Relaxed structures from a DFT study of interstitial Ni in GeO2 (P42/mnm)

They can include metastable forms and reference structures, such as a clean host or a free molecule. Learned potentials proposed many of the starting structures, and made any amorphous part.

A periodic cell (Ge32NiO64, charge +2, atomic moments summing to 1.9 μB), relaxed in r2SCAN with forces of up to 0.14 eV/Å left:
97
Lattice="0 8.8233 -5.7402 8.8233 0 -5.7402 -8.8233 0 -5.7402" pbc="T T T"
O 0.903 8.015 -15.859
O -1.308 7.455 -14.364
O 1.31 5.779 -14.337
Ge 4.393 8.82 -14.337
O 0.857 3.625 -12.923
O -0.877 5.268 -12.909
Ge -2.176 6.607 -12.912
Ge 2.204 6.622 -12.903
O -3.503 7.98 -12.942
O 0.875 7.984 -12.914
O 5.267 7.966 -12.918
O 1.188 1.558 -11.474
O -1.337 3.045 -11.474
O 3.072 3.083 -11.474
Ge -4.394 4.395 -11.474
Ge -0.023 4.433 -11.474
Ge 4.417 4.432 -11.475
O -3.079 5.783 -11.474
O 1.331 5.779 -11.474
O 5.734 5.767 -11.474
O -5.604 7.269 -11.474
O 7.425 7.437 -11.474
O -1.347 7.49 -11.474
O 3.074 7.467 -11.474
Ge 4.404 8.814 -11.474
O -0.913 0.847 -10.006
Ge -2.24 2.22 -10.037
Ge 2.179 2.34 -10.012
O -3.539 3.559 -10.041
O 0.857 3.624 -10.025
O 5.286 3.563 -10.049
O -5.273 5.203 -10.025
O -0.878 5.268 -10.04
O 3.541 5.262 -10.029
Ge -6.596 6.488 -10.014
Ge -2.176 6.607 -10.036
Ge 2.204 6.622 -10.044
Ge 6.585 6.596 -10.023
O -3.503 7.98 -10.006
O 0.875 7.984 -10.034
O 5.267 7.966 -10.03
Ge 0.015 0.007 -8.596
O -3.107 1.372 -8.585
O 1.348 1.367 -8.63
O 5.716 1.372 -8.624
O -5.725 3.048 -8.612
O 3.098 3.048 -8.596
O -1.343 3.063 -8.618
O 7.48 3.062 -8.591
Ge -4.388 4.399 -8.592
Ge -0.027 4.426 -8.592
Ge 4.436 4.399 -8.616
Ge 8.796 4.426 -8.616
O -3.074 5.764 -8.618
O 1.311 5.778 -8.611
O 5.75 5.764 -8.59
O -5.764 7.459 -8.631
O -1.308 7.455 -8.584
O 3.059 7.459 -8.576
Ge 4.393 8.82 -8.612
O 3.532 0.843 -7.174
O -0.859 0.86 -7.178
Ge -2.178 2.23 -7.185
Ge 2.203 2.204 -7.163
Ge 6.583 2.22 -7.171
Ge -6.644 2.34 -7.196
O -3.538 3.563 -7.159
O 0.867 3.564 -7.179
O 5.285 3.559 -7.168
O 3.55 5.203 -7.184
O -5.283 5.262 -7.179
O -0.878 5.263 -7.159
Ge 2.228 6.487 -7.194
Ge -2.238 6.596 -7.185
O -5.32 0.812 -7.089
O 0.903 8.015 -7.088
Ni -6.621 0.001 -5.734
Ge -4.158 0.002 -5.734
Ge 0.003 0.011 -5.734
Ge 8.564 0.003 -5.734
O 5.754 1.336 -5.734
O -3.018 1.389 -5.735
O 1.334 1.359 -5.734
O 3.077 3.047 -5.734
O -1.327 3.059 -5.734
Ge -0.01 4.393 -5.734
O 1.335 5.743 -5.734
O -5.32 0.812 -4.379
O 3.532 0.842 -4.294
O -0.859 0.86 -4.29
Ge -2.179 2.229 -4.284
Ge 2.203 2.204 -4.305
O 0.867 3.564 -4.289
O -0.878 5.262 -4.309
Ge 0.015 0.007 -2.872
O 1.348 1.367 -2.837
O -0.914 0.847 -1.462

A periodic cell (Ge32NiO64, charge +4), relaxed in r2SCAN with forces of up to 0.23 eV/Å left:
97
Lattice="0 8.8233 -5.7402 8.8233 0 -5.7402 -8.8233 0 -5.7402" pbc="T T T"
O 1.006 8.081 -15.956
O -1.262 7.46 -14.391
O 1.292 5.794 -14.341
Ge 4.409 8.778 -14.314
O -3.493 7.981 -12.962
O 0.848 3.618 -12.918
O -0.874 5.262 -12.92
Ge -2.145 6.606 -12.922
Ge 2.202 6.626 -12.904
O 0.887 8.003 -12.927
O 5.292 7.96 -12.912
O 1.233 1.488 -11.481
O -1.332 3.031 -11.481
O 3.07 3.081 -11.48
Ge -4.367 4.392 -11.481
Ge -0.037 4.443 -11.481
Ge 4.422 4.451 -11.481
O -3.069 5.803 -11.481
O 1.321 5.787 -11.481
O 5.74 5.774 -11.48
O -5.633 7.345 -11.48
O -1.341 7.504 -11.481
O 3.08 7.464 -11.481
Ge -4.072 8.812 -11.481
Ge 4.409 8.807 -11.481
O 5.292 3.579 -10.06
Ge 2.202 6.626 -10.057
O -0.907 0.852 -9.999
Ge -2.255 2.228 -10.039
Ge 2.183 2.39 -10.002
O -3.527 3.571 -10.042
O 0.847 3.618 -10.043
O -5.249 5.215 -10.041
O -0.874 5.262 -10.041
O 3.534 5.261 -10.031
Ge -6.585 6.443 -10.002
Ge -2.145 6.606 -10.039
Ge 6.601 6.582 -10.032
O -3.493 7.981 -9.999
O 0.887 8.003 -10.034
O 5.292 7.96 -10.049
O 5.684 1.373 -8.651
Ge 0.013 0.055 -8.572
O -3.139 1.373 -8.571
O 1.362 1.378 -8.646
O -5.692 3.039 -8.62
O 3.13 3.04 -8.602
O -1.342 3.052 -8.627
O 7.481 3.052 -8.594
Ge -4.367 4.414 -8.594
Ge -0.032 4.418 -8.594
Ge 4.456 4.414 -8.627
Ge 8.791 4.418 -8.627
O -3.059 5.78 -8.627
O 1.293 5.794 -8.619
O 5.764 5.78 -8.594
O -5.763 7.454 -8.645
O -1.262 7.461 -8.57
O 3.06 7.454 -8.576
Ge 4.409 8.778 -8.648
O 3.536 0.83 -7.187
O -0.87 0.873 -7.171
Ge -2.179 2.249 -7.189
Ge 2.22 2.206 -7.165
Ge 6.568 2.228 -7.181
Ge -6.64 2.39 -7.22
O -3.531 3.579 -7.161
O 0.888 3.571 -7.19
O 5.296 3.571 -7.179
O 3.575 5.216 -7.18
O -5.29 5.261 -7.191
O -0.869 5.253 -7.162
Ge 2.239 6.443 -7.218
Ge -2.222 6.582 -7.189
O -5.408 0.75 -7.003
O 1.005 8.082 -7.003
Ni -6.613 0.003 -5.74
Ge 0.013 0.026 -5.741
Ge 8.494 0.02 -5.74
O 5.763 1.328 -5.74
O -3.04 1.421 -5.741
O 1.343 1.369 -5.74
O 3.101 3.045 -5.741
O -1.318 3.058 -5.741
Ge 0.001 4.38 -5.741
O 1.353 5.751 -5.74
O -1.362 7.411 -5.741
O -5.408 0.75 -4.479
O 3.536 0.83 -4.294
O -0.87 0.873 -4.31
Ge -2.179 2.25 -4.292
Ge 2.22 2.206 -4.317
O 0.888 3.571 -4.29
O -0.87 5.253 -4.32
Ge 0.013 0.056 -2.909
O 1.362 1.378 -2.836
O -0.907 0.852 -1.482

A periodic cell (Ge32NiO64, charge +4, atomic moments summing to 1.9 μB), relaxed in r2SCAN with forces of up to 0.16 eV/Å left:
97
Lattice="0 8.8233 -5.7402 8.8233 0 -5.7402 -8.8233 0 -5.7402" pbc="T T T"
O 0.937 8.041 -15.894
O -1.29 7.454 -14.371
O 1.297 5.775 -14.328
Ge 4.391 8.803 -14.332
O 0.85 3.603 -12.912
O -0.88 5.26 -12.909
Ge -2.165 6.607 -12.913
Ge 2.201 6.62 -12.9
O -3.503 7.979 -12.943
O 0.879 7.99 -12.916
O 5.273 7.963 -12.916
O 1.24 1.485 -11.475
O -1.338 3.034 -11.474
O 3.072 3.079 -11.474
Ge -4.386 4.399 -11.474
Ge -0.032 4.429 -11.474
Ge 4.417 4.435 -11.475
O -3.078 5.794 -11.474
O 1.324 5.777 -11.474
O 5.73 5.766 -11.474
O -5.655 7.342 -11.473
O -1.342 7.493 -11.474
O 3.074 7.465 -11.474
Ge 4.406 8.81 -11.474
Ge 8.518 8.814 -11.475
O -0.913 0.848 -10.005
Ge -2.251 2.22 -10.036
Ge 2.196 2.36 -9.998
O -3.536 3.567 -10.04
O 0.85 3.602 -10.036
O 5.286 3.571 -10.047
O -5.266 5.224 -10.036
O -0.88 5.26 -10.039
O 3.534 5.261 -10.029
Ge -6.612 6.467 -9.998
Ge -2.166 6.607 -10.035
Ge 2.2 6.621 -10.048
Ge 6.587 6.586 -10.021
O -3.503 7.979 -10.005
O 0.879 7.99 -10.032
O 5.272 7.963 -10.031
Ge 0.016 0.024 -8.592
O -3.126 1.373 -8.577
O 1.357 1.371 -8.633
O 5.698 1.373 -8.631
O -5.712 3.052 -8.621
O -1.343 3.055 -8.621
O 3.111 3.052 -8.587
O 7.48 3.055 -8.587
Ge -4.383 4.412 -8.594
Ge -0.032 4.414 -8.595
Ge 4.44 4.412 -8.614
Ge 8.791 4.414 -8.614
O -3.073 5.771 -8.621
O 1.297 5.774 -8.62
O 5.75 5.772 -8.587
O -5.773 7.456 -8.633
O -1.29 7.454 -8.577
O 3.05 7.455 -8.574
Ge 4.391 8.802 -8.616
O 3.529 0.836 -7.176
O -0.865 0.863 -7.176
Ge -2.18 2.239 -7.187
Ge 2.208 2.205 -7.161
Ge 6.573 2.22 -7.172
Ge -6.628 2.36 -7.211
O -3.537 3.57 -7.161
O 0.874 3.565 -7.18
O 5.287 3.567 -7.168
O 3.558 5.224 -7.173
O -5.289 5.261 -7.18
O -0.878 5.255 -7.161
Ge 2.211 6.467 -7.208
Ge -2.236 6.586 -7.187
O -5.354 0.785 -7.054
O 0.936 8.042 -7.054
Ni -6.621 0.001 -5.734
Ge -4.112 0.013 -5.733
Ge 0.002 0.015 -5.734
O 5.749 1.333 -5.734
O -3.023 1.414 -5.734
O 1.334 1.361 -5.734
O 3.084 3.049 -5.735
O -1.322 3.059 -5.735
Ge -0.01 4.39 -5.734
O 1.335 5.747 -5.734
O -1.393 7.412 -5.734
O -5.353 0.785 -4.414
O 3.529 0.836 -4.292
O -0.865 0.863 -4.293
Ge -2.179 2.24 -4.282
Ge 2.207 2.206 -4.308
O 0.874 3.565 -4.288
O -0.879 5.255 -4.307
Ge 0.017 0.025 -2.877
O 1.357 1.371 -2.836
O -0.913 0.848 -1.464

A periodic cell (Ge32NiO64), relaxed in r2SCAN with forces of up to 0.22 eV/Å left:
97
Lattice="0 8.8233 -5.7402 8.8233 0 -5.7402 -8.8233 0 -5.7402" pbc="T T T"
O 0.819 7.763 -15.607
O -1.378 7.475 -14.335
Ge -0.008 8.806 -14.316
O 0.892 3.654 -12.956
O -0.879 5.278 -12.925
Ge -2.21 6.61 -12.911
Ge 2.218 6.609 -12.903
O 0.864 7.947 -12.888
O -3.553 7.955 -12.921
O 5.292 7.958 -12.904
O 1.104 1.679 -11.739
O -1.337 3.055 -11.492
Ge -0.005 4.423 -11.506
O -3.066 5.75 -11.484
O 1.351 5.763 -11.471
O 5.762 5.757 -11.476
O -5.768 7.467 -11.46
O -1.344 7.466 -11.482
O 3.083 7.467 -11.475
Ge -4.329 8.82 -11.485
Ge 0.001 8.812 -11.477
Ge 8.705 8.811 -11.53
O -3.528 3.55 -10.051
O -0.867 5.261 -10.053
O 0.868 7.96 -10.055
O -0.887 0.826 -10.024
Ge -2.199 2.199 -10.045
Ge 2.151 2.336 -10.03
O 0.84 3.608 -10.04
O 5.287 3.559 -10.038
O -5.241 5.247 -10.048
O 3.556 5.268 -10.041
Ge -6.6 6.514 -10.005
Ge -2.19 6.601 -10.05
Ge 2.212 6.616 -10.043
Ge 6.607 6.611 -10.031
O -3.518 7.931 -10.047
O 5.271 7.968 -10.04
O -5.721 3.073 -8.65
O -3.07 1.355 -8.604
O -1.333 3.058 -8.611
O 3.065 3.068 -8.601
Ge -4.376 4.407 -8.607
Ge -0.011 4.429 -8.599
Ge 4.413 4.414 -8.61
Ge 8.817 4.422 -8.619
O -7.428 5.694 -8.574
O -3.056 5.747 -8.609
O 1.357 5.745 -8.616
O 5.748 5.755 -8.607
O -5.727 7.449 -8.603
O -1.341 7.453 -8.62
O 3.07 7.472 -8.606
Ge -4.375 8.795 -8.597
Ge 0.011 8.821 -8.633
O 1.295 1.373 -8.534
O -0.879 0.838 -7.158
O 3.56 0.845 -7.175
O -5.267 0.862 -7.165
Ge -2.189 2.206 -7.177
Ge 2.204 2.194 -7.162
Ge 6.613 2.205 -7.182
Ge -6.58 2.285 -7.235
O -3.533 3.55 -7.172
O 5.272 3.547 -7.181
O 0.864 3.568 -7.172
O -5.246 5.265 -7.174
O -0.864 5.271 -7.169
O 3.557 5.268 -7.169
Ge -2.204 6.608 -7.182
Ge 2.196 6.607 -7.179
O 0.829 7.917 -7.238
Ge 4.414 0 -5.737
O 1.34 1.345 -5.734
O 5.759 1.347 -5.74
O -3.04 1.353 -5.743
O -5.728 3.086 -5.739
O -1.336 3.065 -5.738
O 3.074 3.056 -5.744
Ge -4.392 4.416 -5.734
Ge 0.004 4.407 -5.74
Ge 4.427 4.397 -5.746
O 1.355 5.744 -5.738
O -1.359 7.448 -5.733
Ni -6.948 0.328 -5.053
O -5.161 0.842 -4.294
O -0.863 0.85 -4.311
O 3.552 0.856 -4.309
Ge -2.196 2.209 -4.302
Ge 2.2 2.201 -4.32
O 0.867 3.562 -4.313
O -0.859 5.273 -4.304
Ge 4.405 0.007 -2.87
O -3.066 1.355 -2.876
O 1.349 1.363 -2.899
O -1.332 3.058 -2.869
O -0.944 0.8 -1.486

A periodic cell (Ge32NiO64, charge +1, atomic moments summing to 1 μB), relaxed in r2SCAN with forces of up to 0.20 eV/Å left:
97
Lattice="0 8.8233 -5.7402 8.8233 0 -5.7402 -8.8233 0 -5.7402" pbc="T T T"
O 0.843 7.865 -15.716
O 1.351 5.729 -14.314
O -1.35 7.472 -14.345
Ge 0.008 8.82 -14.336
O 0.863 3.619 -12.928
O -0.875 5.276 -12.909
Ge -2.196 6.615 -12.909
Ge 2.218 6.621 -12.903
O -3.542 7.973 -12.922
O 0.872 7.971 -12.908
O 5.266 7.961 -12.913
O 1.207 1.671 -11.477
O -1.335 3.055 -11.477
Ge -0.01 4.432 -11.478
Ge 4.435 4.432 -11.475
O -3.077 5.77 -11.478
O 1.348 5.771 -11.478
O 5.753 5.76 -11.475
O -5.703 7.369 -11.457
O 7.423 7.435 -11.481
O -1.355 7.49 -11.481
O 3.077 7.473 -11.474
Ge 4.41 8.82 -11.472
Ge 8.631 8.765 -11.522
O 0.867 7.965 -10.06
O -0.875 0.826 -10.04
Ge -2.211 2.201 -10.043
Ge 2.213 2.351 -10.016
O -3.537 3.544 -10.046
O 0.867 3.633 -10.023
O 5.288 3.561 -10.037
O -5.259 5.221 -10.032
O -0.873 5.277 -10.045
O 3.562 5.274 -10.035
Ge -6.604 6.487 -9.999
Ge -2.198 6.611 -10.049
Ge 2.211 6.616 -10.046
Ge 6.591 6.604 -10.022
O -3.536 7.968 -10.032
O 5.265 7.967 -10.031
Ge 4.413 0.001 -8.598
O -3.082 1.355 -8.594
O 1.361 1.363 -8.635
O 5.757 1.356 -8.61
O -5.73 3.058 -8.618
O -1.333 3.056 -8.622
O 3.086 3.083 -8.58
O 7.485 3.066 -8.599
Ge -4.384 4.395 -8.599
Ge -0.016 4.429 -8.601
Ge 4.429 4.419 -8.606
Ge 8.803 4.422 -8.61
O 1.352 5.739 -8.624
O -3.072 5.751 -8.622
O 5.752 5.761 -8.593
O -5.751 7.461 -8.619
O -1.363 7.472 -8.616
O 3.062 7.468 -8.595
Ge 0.008 8.815 -8.638
O -0.848 0.865 -7.18
O 3.548 0.854 -7.17
Ge -2.18 2.221 -7.184
Ge 2.201 2.202 -7.166
Ge 6.609 2.215 -7.172
Ge -6.621 2.316 -7.192
O -3.527 3.558 -7.168
O 0.855 3.553 -7.177
O 5.282 3.554 -7.17
O -5.257 5.271 -7.178
O -0.87 5.27 -7.17
O 3.559 5.251 -7.169
Ge 2.199 6.549 -7.195
Ge -2.234 6.596 -7.195
O 0.808 7.88 -7.244
O -5.325 0.83 -7.111
Ge -4.263 0.022 -5.734
Ge 0.003 0.001 -5.743
O 5.768 1.334 -5.738
O -3.023 1.37 -5.743
O 1.341 1.351 -5.738
O -5.716 3.105 -5.738
O -1.335 3.067 -5.736
O 3.068 3.055 -5.736
Ge -0.005 4.399 -5.736
Ge 4.425 4.393 -5.738
O 1.345 5.733 -5.735
Ni -6.834 0.042 -5.488
O -5.23 0.893 -4.318
O -0.853 0.863 -4.308
O 3.544 0.855 -4.297
Ge -2.188 2.222 -4.291
Ge 2.199 2.202 -4.304
O 0.863 3.559 -4.295
O -0.866 5.274 -4.303
Ge 4.39 0.002 -2.863
O 1.351 1.36 -2.849
O -0.885 0.847 -1.467

A periodic cell (Ge32NiO64, charge +3, atomic moments summing to 1 μB), relaxed in r2SCAN with forces of up to 0.15 eV/Å left:
97
Lattice="0 8.8233 -5.7402 8.8233 0 -5.7402 -8.8233 0 -5.7402" pbc="T T T"
O 0.935 8.041 -15.896
O -1.293 7.455 -14.372
O 1.296 5.776 -14.328
Ge 4.393 8.804 -14.329
O 0.85 3.603 -12.912
O -0.878 5.261 -12.909
Ge -2.163 6.606 -12.912
Ge 2.2 6.623 -12.899
O -3.506 7.977 -12.942
O 0.878 7.991 -12.917
O 5.27 7.961 -12.917
O 1.24 1.485 -11.475
O -1.339 3.036 -11.474
O 3.07 3.079 -11.474
Ge -4.387 4.395 -11.474
Ge -0.031 4.433 -11.474
Ge 4.419 4.439 -11.474
O -3.077 5.792 -11.474
O 1.324 5.778 -11.474
O 5.732 5.767 -11.474
O -5.655 7.342 -11.473
O -1.345 7.496 -11.474
O 3.073 7.463 -11.474
Ge 4.402 8.807 -11.474
Ge 8.517 8.814 -11.475
O -0.911 0.85 -10.005
Ge -2.252 2.221 -10.037
Ge 2.195 2.361 -9.997
O -3.538 3.566 -10.04
O 0.85 3.603 -10.036
O 5.285 3.569 -10.048
O -5.266 5.224 -10.035
O -0.878 5.261 -10.039
O 3.534 5.26 -10.027
Ge -6.611 6.465 -9.997
Ge -2.163 6.606 -10.036
Ge 2.2 6.623 -10.049
Ge 6.585 6.586 -10.021
O -3.506 7.977 -10.005
O 0.878 7.991 -10.031
O 5.27 7.96 -10.031
Ge 0.015 0.023 -8.589
O -3.123 1.371 -8.576
O 1.358 1.37 -8.636
O 5.701 1.371 -8.632
O -5.711 3.05 -8.62
O -1.345 3.056 -8.623
O 3.111 3.051 -8.588
O 7.478 3.056 -8.586
Ge -4.381 4.411 -8.593
Ge -0.033 4.415 -8.593
Ge 4.442 4.411 -8.616
Ge 8.79 4.415 -8.615
O -3.071 5.77 -8.623
O 1.297 5.776 -8.62
O 5.752 5.77 -8.585
O -5.774 7.456 -8.636
O -1.293 7.456 -8.576
O 3.049 7.456 -8.572
Ge 4.392 8.803 -8.619
O 3.53 0.836 -7.177
O -0.863 0.866 -7.176
Ge -2.177 2.24 -7.187
Ge 2.208 2.203 -7.16
Ge 6.571 2.221 -7.171
Ge -6.629 2.362 -7.212
O -3.538 3.569 -7.16
O 0.874 3.566 -7.181
O 5.285 3.566 -7.169
O 3.558 5.224 -7.173
O -5.29 5.26 -7.181
O -0.878 5.256 -7.16
Ge 2.212 6.465 -7.21
Ge -2.239 6.586 -7.187
O -5.352 0.785 -7.052
O 0.934 8.041 -7.052
Ni -6.621 0.001 -5.734
Ge -4.112 0.013 -5.733
Ge 0.005 0.018 -5.734
O 5.752 1.33 -5.734
O -3.02 1.41 -5.734
O 1.336 1.363 -5.734
O 3.083 3.048 -5.735
O -1.324 3.059 -5.734
Ge -0.011 4.386 -5.734
O 1.337 5.747 -5.734
O -1.397 7.415 -5.734
O -5.351 0.786 -4.415
O 3.53 0.835 -4.291
O -0.863 0.866 -4.292
Ge -2.177 2.24 -4.282
Ge 2.208 2.203 -4.309
O 0.874 3.566 -4.287
O -0.878 5.256 -4.308
Ge 0.015 0.024 -2.879
O 1.358 1.37 -2.833
O -0.911 0.85 -1.463

A periodic cell (Ge32NiO64, charge +4), relaxed in HSE06 with forces of up to 0.18 eV/Å left:
97
Lattice="0 8.8233 -5.7402 8.8233 0 -5.7402 -8.8233 0 -5.7402" pbc="T T T"
O 1.02 8.098 -15.978
O -1.27 7.462 -14.39
O 1.309 5.79 -14.35
O 0.84 3.622 -12.919
O -0.866 5.263 -12.922
Ge -2.141 6.604 -12.921
Ge 2.202 6.631 -12.906
O -3.498 7.99 -12.948
O 0.88 8.011 -12.934
O 5.285 7.958 -12.911
O 1.255 1.484 -11.481
O -1.344 3.037 -11.481
O 3.056 3.096 -11.48
Ge -4.363 4.384 -11.48
Ge -0.038 4.448 -11.48
Ge 4.424 4.457 -11.481
O -3.056 5.796 -11.481
O 1.326 5.795 -11.481
O 5.754 5.772 -11.48
O -5.652 7.348 -11.48
O -1.339 7.497 -11.481
O 3.069 7.467 -11.481
Ge 4.404 8.807 -11.481
O 5.285 3.582 -10.058
Ge 2.202 6.631 -10.056
O -0.903 0.842 -10.013
Ge -2.26 2.229 -10.042
Ge 2.172 2.402 -10.006
O -3.535 3.569 -10.039
O 0.839 3.622 -10.042
O -5.241 5.211 -10.043
O -0.866 5.264 -10.039
O 3.545 5.265 -10.032
Ge -6.574 6.432 -10.009
Ge -2.141 6.603 -10.041
Ge 6.602 6.579 -10.027
O -3.498 7.99 -10.013
O 0.88 8.011 -10.027
O 5.284 7.958 -10.05
Ge 0.007 0.066 -8.572
O -3.131 1.37 -8.572
O 1.358 1.389 -8.648
O 5.693 1.37 -8.649
O -5.709 3.043 -8.612
O 3.114 3.044 -8.609
O 7.473 3.05 -8.593
O -1.35 3.05 -8.628
Ge -4.369 4.415 -8.59
Ge -0.031 4.418 -8.59
Ge 4.454 4.415 -8.631
Ge 8.792 4.418 -8.631
O -3.052 5.782 -8.629
O 1.31 5.79 -8.611
O 5.771 5.782 -8.592
O -5.76 7.442 -8.647
O 3.063 7.441 -8.574
O -1.27 7.463 -8.572
Ge -4.409 8.766 -8.573
Ge 4.415 8.766 -8.648
O 3.543 0.822 -7.195
O -0.863 0.875 -7.171
Ge 2.22 2.201 -7.169
Ge 6.564 2.229 -7.179
Ge -2.18 2.253 -7.193
Ge -6.651 2.402 -7.214
O -3.538 3.582 -7.163
O 0.877 3.568 -7.188
O 5.288 3.569 -7.182
O 3.583 5.211 -7.179
O -5.279 5.265 -7.189
O -0.863 5.251 -7.163
Ge 2.25 6.431 -7.212
Ge -2.221 6.579 -7.194
O -5.422 0.736 -6.981
O 1.02 8.098 -6.982
Ni -6.612 0.002 -5.74
Ge -4.068 0.009 -5.74
Ge 0.019 0.026 -5.741
Ge 8.491 0 -5.741
O 5.761 1.335 -5.74
O -3.03 1.422 -5.741
O 1.355 1.367 -5.74
O 3.095 3.036 -5.741
O -1.331 3.061 -5.741
Ge -0.002 4.375 -5.74
O 1.365 5.736 -5.74
O -1.372 7.41 -5.741
O -5.421 0.735 -4.5
O 3.543 0.821 -4.287
O -0.863 0.875 -4.311
Ge 2.22 2.202 -4.313
Ge -2.181 2.253 -4.289
O 0.877 3.568 -4.292
O -0.863 5.251 -4.318
Ge 0.007 0.067 -2.909
O 1.358 1.389 -2.834
O -0.903 0.843 -1.468

A periodic cell (Ge32NiO64, charge +3, net moment 1 μB), relaxed in HSE06 with forces of up to 0.20 eV/Å left:
97
Lattice="0 8.8233 -5.7402 8.8233 0 -5.7402 -8.8233 0 -5.7402" pbc="T T T"
O 0.931 8.049 -15.906
O -1.303 7.456 -14.372
O 1.31 5.772 -14.335
Ge 4.393 8.798 -14.333
O 0.843 3.608 -12.912
O -0.87 5.261 -12.912
Ge -2.159 6.604 -12.911
Ge 2.201 6.626 -12.901
O -3.507 7.984 -12.93
O 0.871 7.995 -12.923
O 5.261 7.962 -12.918
O 1.266 1.483 -11.474
O -1.351 3.041 -11.474
O 3.062 3.091 -11.474
Ge -4.383 4.388 -11.474
Ge -0.033 4.438 -11.474
Ge 4.422 4.444 -11.474
O -3.064 5.786 -11.474
O 1.33 5.785 -11.474
O 5.74 5.767 -11.474
O -5.68 7.344 -11.474
O 7.413 7.414 -11.474
O -1.343 7.488 -11.474
O 3.062 7.465 -11.474
Ge 4.398 8.809 -11.474
Ge 8.503 8.794 -11.475
O -0.909 0.842 -10.018
Ge -2.257 2.222 -10.039
Ge 2.187 2.374 -10
O -3.546 3.565 -10.036
O 0.843 3.608 -10.036
O 5.281 3.572 -10.047
O -5.259 5.218 -10.037
O -0.87 5.261 -10.037
O 3.544 5.262 -10.028
Ge -6.603 6.452 -10.001
Ge -2.159 6.604 -10.037
Ge 2.201 6.626 -10.048
Ge 6.581 6.584 -10.016
O -3.507 7.984 -10.018
O 0.871 7.995 -10.025
O 5.261 7.962 -10.03
Ge 0.014 0.028 -8.593
O -3.113 1.371 -8.577
O 1.359 1.381 -8.639
O 5.711 1.371 -8.631
O -5.725 3.054 -8.613
O -1.351 3.054 -8.625
O 3.098 3.055 -8.595
O 7.472 3.054 -8.583
Ge -4.382 4.412 -8.589
Ge -0.034 4.415 -8.589
Ge 4.441 4.412 -8.619
Ge 8.789 4.415 -8.619
O -3.066 5.771 -8.624
O 1.31 5.772 -8.613
O 5.758 5.772 -8.584
O -5.775 7.445 -8.639
O 3.048 7.444 -8.569
O -1.303 7.456 -8.577
Ge 4.393 8.798 -8.615
O 3.536 0.831 -7.183
O -0.854 0.865 -7.178
Ge -2.174 2.243 -7.191
Ge 2.206 2.2 -7.162
Ge 6.567 2.222 -7.169
Ge -6.636 2.374 -7.208
O -3.542 3.572 -7.161
O 0.863 3.564 -7.18
O 5.277 3.565 -7.172
O 3.565 5.218 -7.172
O -5.28 5.262 -7.18
O -0.874 5.255 -7.161
Ge 2.22 6.452 -7.206
Ge -2.243 6.583 -7.192
O -5.348 0.777 -7.042
O 0.93 8.049 -7.043
Ni -6.619 0.001 -5.734
Ge -4.096 0.033 -5.734
Ge 0.009 0.018 -5.734
O 5.749 1.337 -5.734
O -3.006 1.412 -5.734
O 1.345 1.362 -5.734
O 3.077 3.041 -5.734
O -1.332 3.06 -5.734
Ge -0.015 4.383 -5.734
O 1.345 5.735 -5.734
O -5.346 0.778 -4.425
O 3.536 0.831 -4.285
O -0.854 0.865 -4.29
Ge -2.174 2.243 -4.277
Ge 2.207 2.2 -4.306
O 0.863 3.565 -4.288
O -0.874 5.254 -4.307
Ge 0.014 0.028 -2.875
O 1.359 1.381 -2.829
O -0.909 0.843 -1.45

A periodic cell (Ge32NiO64, charge +2, net moment 2 μB), relaxed in HSE06 with forces of up to 0.18 eV/Å left:
97
Lattice="0 8.8233 -5.7402 8.8233 0 -5.7402 -8.8233 0 -5.7402" pbc="T T T"
O 0.887 8.021 -15.864
O -1.32 7.456 -14.364
O 1.324 5.775 -14.344
Ge 4.392 8.817 -14.343
O 0.849 3.632 -12.923
O -0.871 5.269 -12.912
Ge -2.172 6.605 -12.911
Ge 2.206 6.626 -12.906
O -3.502 7.984 -12.928
O 0.87 7.988 -12.92
O 5.257 7.968 -12.92
O 1.213 1.567 -11.474
O -1.349 3.051 -11.474
O 3.067 3.095 -11.474
Ge -4.389 4.386 -11.474
Ge -0.027 4.44 -11.474
Ge 4.42 4.437 -11.474
O -3.066 5.776 -11.474
O 1.335 5.787 -11.474
O 5.74 5.768 -11.474
O -5.627 7.259 -11.474
O 7.408 7.434 -11.474
O -1.343 7.481 -11.474
O 3.065 7.468 -11.474
Ge 4.399 8.815 -11.474
Ge 8.541 8.804 -11.474
O -0.914 0.842 -10.02
Ge -2.244 2.221 -10.039
Ge 2.17 2.356 -10.017
O -3.545 3.557 -10.036
O 0.849 3.632 -10.025
O 5.283 3.567 -10.048
O -5.265 5.194 -10.025
O -0.871 5.27 -10.037
O 3.549 5.263 -10.031
Ge -6.586 6.471 -10.019
Ge -2.172 6.605 -10.037
Ge 2.206 6.626 -10.043
Ge 6.579 6.594 -10.018
O -3.502 7.984 -10.02
O 0.87 7.988 -10.028
O 5.257 7.968 -10.028
Ge 0.016 0.009 -8.603
O -3.096 1.371 -8.584
O 1.349 1.378 -8.636
O 5.728 1.371 -8.623
O -5.739 3.052 -8.604
O -1.347 3.06 -8.62
O 3.084 3.053 -8.604
O 7.476 3.06 -8.588
Ge -4.388 4.4 -8.588
Ge -0.028 4.427 -8.588
Ge 4.435 4.4 -8.62
Ge 8.796 4.427 -8.62
O -3.07 5.766 -8.62
O 1.324 5.775 -8.604
O 5.754 5.766 -8.588
O -5.766 7.447 -8.636
O 3.057 7.447 -8.573
O -1.32 7.456 -8.584
Ge 4.391 8.817 -8.605
O 3.537 0.839 -7.18
O -0.85 0.858 -7.18
Ge -2.172 2.232 -7.189
Ge 2.201 2.201 -7.167
Ge 6.579 2.221 -7.169
Ge -6.654 2.356 -7.191
O -3.54 3.566 -7.16
O 0.858 3.564 -7.177
O 5.279 3.557 -7.172
O 3.559 5.194 -7.183
O -5.274 5.263 -7.177
O -0.876 5.261 -7.16
Ge 2.238 6.471 -7.189
Ge -2.244 6.594 -7.19
O -5.303 0.806 -7.084
O 0.887 8.021 -7.084
Ni -6.619 0.001 -5.734
Ge -4.134 0.023 -5.734
Ge 0.008 0.011 -5.734
O 5.75 1.344 -5.734
O -3.001 1.392 -5.734
O 1.343 1.359 -5.734
O 3.072 3.039 -5.734
O -1.333 3.059 -5.734
Ge -0.013 4.39 -5.734
O 1.34 5.731 -5.734
O -5.303 0.806 -4.384
O 3.537 0.839 -4.288
O -0.85 0.858 -4.288
Ge -2.172 2.232 -4.279
Ge 2.201 2.201 -4.301
O 0.858 3.564 -4.291
O -0.876 5.26 -4.308
Ge 0.016 0.009 -2.865
O 1.349 1.378 -2.832
O -0.914 0.842 -1.448
